When 2H-SiC in P63mc, No. 186 (-1% uniaxial strain along [0001]) is calculated with GFN1-xTB (tight binding), the volume per atom is 11.2 Å³ per atom. In the lab, unstrained SiC (P63mc) shows a volume of 10.34 Å³/atom (diffraction).
We ran PET-MAD-S 1.6 (machine-learned potential) on trigonal Pb2SbBr in P3m1, No. 156 and found that its elastic stiffness constant C11 is 30.42 GPa, its elastic stiffness constant C12 is 18.93 GPa, its elastic stiffness constant C13 is 17.81 GPa, its elastic stiffness constant C33 is 36.37 GPa and its elastic stiffness constant C44 is -14.67 GPa.